DFT results

compound, symmetry, system, functional, remark, result, experiment
Al₄Co, "C2/m, no. 12", at 10 gigapascals, EAM (force field), -, mean atomic volume 14.0 Å³ per atom, -
In₈Te₄Se₃S, -, "two-dimensional structure, in-plane strain: +1.5%, biaxial", PBE0@PBE, -, theoretical min. direct gap 2.454 eV, -
LiH₂OCl, "Cmcm, no. 63", -, WC, -, CBM effective mass 0.46 m₀, -
Ni₂Mn₃Si, "Fd-3m, no. 227", -, PBEsol, -, lattice constant a 10.51 Å; crystallographic density Dx 7.096 g/cm3; average nearest-neighbor distance ⟨dNN⟩ 2.371 Å; distance from silicon to the closest atom in its first coordination shell 2.296 Å; largest Si–ligand distance in the first coordination shell 2.296 Å, a = 10.757 Å (eta (unfilled Ti2Ni type))
HfSiO₄, "I4₁md, no. 109", -, PBE, -, harmonic mean of the directional hole effective masses 1.804 m₀, -
CuGdLaO₄, "Cmcm, no. 63", -, r2SCAN, doubtful: it includes the strain energy of another functional's geometry, formation energy from the elements -2.86 eV per atom, -
1T-VTe₂, "P-3m1, no. 164", -, PBEsol, doubtful, mean magnitude of the group velocity on the Fermi surface 3.207 10⁵ m/s, -
LaLuGeI2, -, sheet, HSE06@PBE, doubtful, ionization potential 4.64 eV, -
CaCu5-type Cu₅Y, -, -1.5% equibiaxial strain in (0001), r2SCAN, "doubtful: the average over energy may be far from the value at the Fermi level itself, and can even change the other way", D(E) averaged from about 0.2 eV below to about 0.2 eV above EF 0.496 states/eV per atom, -
Al₄Sb₃P, "P-43m, no. 215", +2% uniaxial deformation along [111], GW (G₀W₀@PBE), -, theoretical min. direct gap 1.381 eV, -
InLiOTe, "Pmm2, no. 25", -2.25% equibiaxial strain in (001), r2SCAN, doubtful: it relaxed to a cell whose proportions differ from the given one's by over 8%; without LO-TO splitting, ω_max(Γ) 441 cm⁻¹, -
Pt₄GeSi, "C2/m, no. 12", -, PBE, doubtful: it includes the strain energy of another functional's geometry, formation energy from the elements -0.54 eV per atom, -
Hf₂N, "P4₂/mnm, no. 136", "ε_biax = +2% in the (001) plane, all other strains zero", PBEsol, -, average nearest-neighbor distance ⟨dNN⟩ 2.237 Å; distance from hafnium to the closest atom in its first coordination shell 2.237 Å; largest Hf–ligand distance in the first coordination shell 2.262 Å, -
PbGe2C, P3m1, -1% biaxial strain in the (0001) plane, optB88-vdW, -, theoretical electronic band gap 0.00 eV, -
Cu₂S, "Pn-3m, no. 224", -, LDA, -, mean atomic volume 18.7 Å³ per atom, Cu2S (P43212): volume = 15.02 Å³/atom (diffraction)
OsFeSr₂O₆, "P4/mmm, no. 123", -, PET-OMat-S (machine-learned potential), -, bulk modulus 152 GPa, -